DFT results

Crystal; Space group; Case; Functional; Remark; Result; experiment
monoclinic ordered Cd0.25Hg0.5Zn0.25S0.75Se0.25; Pm; -; r2SCAN meta-GGA; -; mean electron effective mass 0.08 electron masses; -
orthorhombic ordered Cs0.5Rb0.5K0.5Na0.5S; Pmm2; -; r2SCAN+D3(BJ); -; volume 31.5 Å³ per atom; -
tetragonal ordered In0.75Ga0.25Sb; P-4m2; -; HSEsol; -; "transverse speed of sound in a polycrystal 2.153 km/s; elastic Debye temperature 223.8 K"; -
hexagonal ZrMoSi; P-62m; -; MACE-MPA-0 (machine-learned potential); -; bulk modulus 198 GPa; -
tetragonal EuSb2O4I; P4/mmm; -; MACE-MPA-0 (machine-learned potential); -; formation energy -1.82 eV per atom; -
tetragonal rutile SnO2; -; -0.75% (100) biaxial strain; rigid-ion Morse (force field); -; volume 11.9 Å³ per atom; unstrained SnO2 (P42/mnm): volume = 11.91 Å³/atom (diffraction)
trigonal Se; P3121; at a pressure of 4 GPa; r2SCAN+D3(BJ); doubtful: two programs disagree under rev-vdW-DF2; "mean distance to the nearest neighbour 2.407 Å; shortest distance from Se to its first shell of neighbours 2.407 Å; longest distance from Se to its first shell of neighbours 2.407 Å"; -
In3BP4; P-4m2; -; vdW-DF; -; hole mass (harmonic mean over directions) 0.164 m_e; -
rhombohedral BiFeO3; -; -3% (0001) biaxial strain; HSE06 hybrid DFT; doubtful: two programs disagree under PBEsol; shortest distance from O to its first shell of neighbours 1.924 Å; -
orthorhombic Cu2SnS2Se; Imm2; -; HSE06 hybrid DFT; -; calculated band gap 0.58 eV; -
tetragonal TiW3; P4/mmm; -; HISS; -; volume 15.7 Å³ per atom; -
monoclinic Cs2AcLaSe4; P2/m; -; SevenNet-l3i5 (machine-learned potential); -; "shear modulus (Hill average) 13.72 GPa; Young's modulus (Hill average) 35.15 GPa; Poisson's ratio (Hill average) 0.281; longitudinal speed of sound in a polycrystal 2.955 km/s; transverse speed of sound in a polycrystal 1.630 km/s; elastic Debye temperature 160.7 K"; -
tetragonal La3CuGa2; P4/mmm; -; DFT (PBEsol); -; calculated band gap 0.00 eV; -
rhombohedral ordered In0.4Al0.6P0.8Sb0.2; R3m; -; PET-OMat-S (machine-learned potential); -; formation energy -0.32 eV per atom; -
orthorhombic MgCu2SiS2Se2; Fmm2; -; HSE06 hybrid DFT; -; lowest optical phonon at the zone centre (negative if imaginary) 68.77 cm⁻¹; -
K2TlTaSe4; I-42m; -; DFT-LDA; -; volume 28.7 Å³ per atom; -
trigonal InSiTe3; P-31m; ε_[1-100] = -1.6%, uniaxial; HSE06+D3; -; volume 31.2 Å³ per atom; -
orthorhombic CuGaSiO4; Imma; -; HSE06 hybrid DFT; -; calculated band gap 1.04 eV; -
ZnLaPt; P4/nmm; -; DFT (PBEsol); -; "lowest optical phonon at the zone centre (negative if imaginary) 64.10 cm⁻¹; resistivity from phonons at 300 K (in the basal plane) 22.09 μΩ cm; resistivity from phonons at 300 K (along c) 74.93 μΩ cm; electron-phonon coupling constant λ 0.510; electrons' mean free path at 300 K 5.105 nm"; -
Ca2CdAs2; Cmc21; -; AK13; -; "mean electronic relative permittivity 8.192; long-wavelength refractive index (mean over directions) 2.862"; -
monoclinic KInSTe; Cc; -; r2SCAN+SOC; -; formation energy -1.00 eV per atom; -
monoclinic ZnInGaGeN4; Pm; -; PET-OMAD-S (machine-learned potential); -; formation energy -0.24 eV per atom; -
moissanite-6H (SiC); -; +2% (11-20) biaxial strain; HSE06 hybrid DFT; -; calculated smallest direct gap 4.003 eV; unstrained SiC (3C, F-43m): smallest direct gap = 6.0 eV (298 K)
In5PSb4; R3m; -; r2SCAN meta-GGA; without LO-TO splitting; highest zone-center phonon frequency 297 cm⁻¹; -